Simulation summary

1. PbSeO4 (lead selenate) in #14, neutral Vac_O (site 3 of 4), 24 atoms/cell: r2SCAN+rVV10 calculated widest gap near the Fermi level 3.306 eV, calculated gap between filled and empty levels 3.306 eV [experimental value: undoped PbSeO4 (P21/c): band gap = 4.3 eV (powder, diffuse reflectance)]
2. ScNi2AsO6 in R3: r2SCAN meta-GGA calculated widest gap near the Fermi level 2.365 eV, calculated gap between filled and empty levels 2.365 eV